BaGe7P12 [#148], -2% (0001) biaxial strain by HSE06 => calculated band gap 1.70 eV [expt.: unstrained BaGe7P12 (R-3): band gap = 1.6 eV (powder, diffuse reflectance)]
LiAgAuTaTe4 [#16] by DD-PBE0 => calculated band gap 1.63 eV
La2MnCo3P4 [P-4m2] by LDA => calculated band gap 0.00 eV
TiNbV2N4 [#123], cell parameters taken from ZrNbV2N4 by HSE06 => calculated band gap 0.00 eV
InSe (indium monoselenide), two-dimensional crystal, ε = +1.6% along the shortest lattice translation, zero transverse strain by PBE0@PBE => calculated band gap 2.70 eV
YCu2Sn2 [#129], +2% (001) biaxial strain by LDA => calculated band gap 0.00 eV
C2N2O6S2 [#15], external pressure of 6 GPa by HSE12s => calculated band gap 5.43 eV
Al4BPAs4 [Imm2] by GGA-PBEsol => calculated band gap 0.52 eV
Ag4Ge2S4TeSe [#8], +1% (001) biaxial strain by HSE06 => calculated band gap 1.43 eV
TiCr2Ag9 [#123] by HSE06 => calculated band gap 0.00 eV
C2H7N3O2 [#2] by TM => calculated band gap 3.87 eV
ScRhGe [#189], uniaxially strained by +1.6% along [11-20] by GGA-PBEsol => calculated band gap 0.00 eV
MoW2Al6 [#21], external pressure of 6 GPa by HSE06 => calculated band gap 0.00 eV
Pt2MoS6 [C2/m] by PBEsol+DMFT => calculated band gap 0.00 eV
Ag3PS4 (silver thiophosphate) [#31], uniaxially strained by -1.2% along [010] by PBEsol+D3 => calculated band gap 1.24 eV [expt.: unstrained Ag3PS4 (Pmn21): optical gap = 2.43 eV (at room temperature, by diffuse reflectance)]
Co4Al2Si3Ge [#8], external pressure of 10 GPa by LDA => calculated band gap 0.00 eV
Lu2ZnNi2 [#71], uniaxial strain ∥ [100]: -4.5%, transverse dimensions constant by HSE06 => calculated band gap 0.00 eV
Ba2PbMnO6 [P-3m1], spins up-up-down by SCAN0 => calculated band gap 4.14 eV
C13H10N4Se5 [#5] by DD-RSH-CAM (remark: doubtful: the cells may differ in a second way, such as a distortion that only some of them made, so their differences needn't come from the stated change) => calculated band gap 1.91 eV
WPd3Cu2 [P4/mmm], +2% biaxial strain in the (001) plane by r2SCAN+SOC => calculated band gap 0.00 eV
Nb2TaSiGe5 [#5], +2.4% (001) biaxial strain by HSE03+SOC => calculated band gap 0.00 eV
HfTiNb2Si4 [#47] by HSE06 => calculated band gap 0.00 eV
LaLuMn2Al6 [Fm-3m] by HSE06 => calculated band gap 0.00 eV
Ag3SbO4 [#15] by HSE06 => calculated band gap 0.80 eV
cubic spinel cadmium indate, external pressure of 4 GPa by mTASK => calculated band gap 2.75 eV
Li5PSe [#123] by HSE06 => calculated band gap 2.00 eV
AgCuCdSiTe4 [I-4], +1.6% biaxial strain in the (001) plane, other dimensions held by HSEsol => calculated band gap 0.96 eV
ordered Ge0.9Sn0.1 [#82], -0.8% (001) biaxial strain by HSE06 => calculated band gap 0.62 eV [expt.: Ge0.9Sn0.1 (alloy, Fd-3m): smallest direct gap = 0.53 eV (film, 59 nm, 82 K, photovoltage spectroscopy)]
Ga4Bi3Sb [#107], cell parameters taken from In4Bi3Sb by MS-B86bl => calculated band gap 0.00 eV
In6N2P3Sb [#6], +0.5% (010) biaxial strain by HSE06 => calculated band gap 0.00 eV
Ba3N2 [C2/m] by GGA-PBEsol => calculated band gap 0.00 eV
Zr2Co2Sn [#127], uniaxially strained by +1.5% along [001] by GGA-PBEsol => calculated band gap 0.00 eV